Calculated properties

Crystal	Symmetry	Case	Theory	Average volume per atom [Å³ per atom]	lab value
Zn$_3$CdO$_2$S$_2$	C2, #5	biaxially strained by +1% in the (001) plane	r²SCAN	16.5	-
3R-NbSe$_2$	-	-1.5% uniaxial deformation along [11$\bar{2}$0]	LDA	20.2	unstrained NbSe2 (R3m): volume 21.62 Å³/atom (diffraction)